Calculations on Hf$_{2}$Cd [I4/mmm, no. 139] (same cell size and shape as Hf$_{2}$Cu) with GGA-PBEsol yield a density of states within about 0.2 eV of the Fermi level of 0.742 states/eV per atom and a mean Fermi velocity of 4.125 10⁵ m/s. Calculations on hcp yttrium [P6$_{3}$/mmc, no. 194] (pressurized to 3 GPa) with r²SCAN yield a phonon-limited resistivity at 300 K of 63.8 μΩ cm. When Y (hcp, P63/mmc) at ambient pressure is measured, the resistivity is 59.6 μΩ cm (298 K). Calculations on ZnCu [R$\bar{3}$m, no. 166] with GGA-PBEsol yield a volume of 12.4 Å³/atom. In the lab, ZnCu (Pm-3m) shows a volume of 12.77 Å³/atom (diffraction). Calculations on cesium hexaiodotellurate(IV) [Fm$\bar{3}$m, no. 225] (pressurized to 0.5 GPa) with MACE-MPA-0 (machine-learned potential) (remark: without LO-TO splitting) yield a highest zone-center phonon frequency of 150 cm-1. With PET-MAD-S 1.6 (machine-learned potential), we obtain for WSiAs [P4/nmm, no. 129] a bulk modulus of 169 GPa. With GGA-PBEsol, we obtain for elemental tantalum [Im$\bar{3}$m, no. 229] a highest zone-centre vibration of the computed cell of 169.1 cm⁻¹, a Poisson's ratio (Hill average) of 0.358, a longitudinal speed of sound in a polycrystal of 4.146 km/s, a transverse speed of sound in a polycrystal of 1.949 km/s and an elastic Debye temperature of 250.9 K. In the lab, Ta (Im-3m) shows a Poisson's ratio of 0.34 (bcc, 298 K), a longitudinal speed of sound of 4159 m/s (293 K), a transverse speed of sound of 2036 m/s (293 K) and a Debye temperature of 245 K (representative value). With PET-OMAD-S (machine-learned potential), we obtain for 3R-copper aluminum dioxide an elastic constant C44 of 33.42 GPa, a Poisson's ratio (Hill average) of 0.313, a longitudinal speed of sound in a polycrystal of 7.415 km/s, a transverse speed of sound in a polycrystal of 3.866 km/s and an elastic Debye temperature of 599.4 K. With PET-OMat-S (machine-learned potential), we obtain for NaCl-type strontium monoxide (under biaxial strain of -2% in the (001) plane) a volume of 17.1 Å³/atom. In experiments on unstrained SrO (Fm-3m), the volume is 17.18 Å³/atom (diffraction). With PET-OMAD-S (machine-learned potential), we obtain for potassium hydride [Fm$\bar{3}$m, no. 225] a shear modulus (Hill average) of 10.78 GPa, a Young's modulus (Hill average) of 25.76 GPa, an elastic constant C11 of 30.97 GPa, an elastic constant C12 of 5.63 GPa, an elastic constant C44 of 9.67 GPa and a Poisson's ratio (Hill average) of 0.195. With DFT-LDA, we obtain for VNbC [P3m1] (on the lattice of TaNbC) (remark: doubtful) a mean Fermi velocity of 2.028 10⁵ m/s. With GGA-PBEsol, we obtain for TiMoC [R3m, no. 160] a lowest optical phonon at the zone centre (negative if imaginary) of 219.9 cm⁻¹. Calculations on ordered InP$_{0.5}$Sb$_{0.5}$ [P$\bar{4}$m2, no. 115] with DFT-LDA yield an elastic constant C44 of 33.91 GPa, a Poisson's ratio (Hill average) of 0.301, a Vickers hardness (empirical estimate) of 4.007 GPa, a longitudinal speed of sound in a polycrystal of 4.101 km/s, a transverse speed of sound in a polycrystal of 2.188 km/s and an elastic Debye temperature of 237.9 K. With GGA-PBEsol, we obtain for ditantalum silicide [I4/mcm, no. 140] (pressurized to 4 GPa) a calculated band gap of 0.00 eV. Experiment gives Ta2Si (I4/mcm) at ambient pressure a band gap of 0 eV (metallic, no gap). Calculations on VTa2C3 [P-3m1] with GGA-PBEsol yield a volume of 10.3 Å³/atom. With GGA-PBE, we obtain for Ag [Fm-3m] (-0.75% biaxial strain in the (001) plane) a resistivity times mean free path, ρλ (in the basal plane) of 8.648 10⁻¹⁶ Ω m², a resistivity times mean free path, ρλ (along c) of 8.579 10⁻¹⁶ Ω m², an energy relative to the unstrained cell of 0.376 meV/atom and a mean in-plane stress, positive in tension of -0.523 GPa. Calculations on Ta2NbCN2 [Amm2] with r²SCAN yield a bulk modulus of 306 GPa.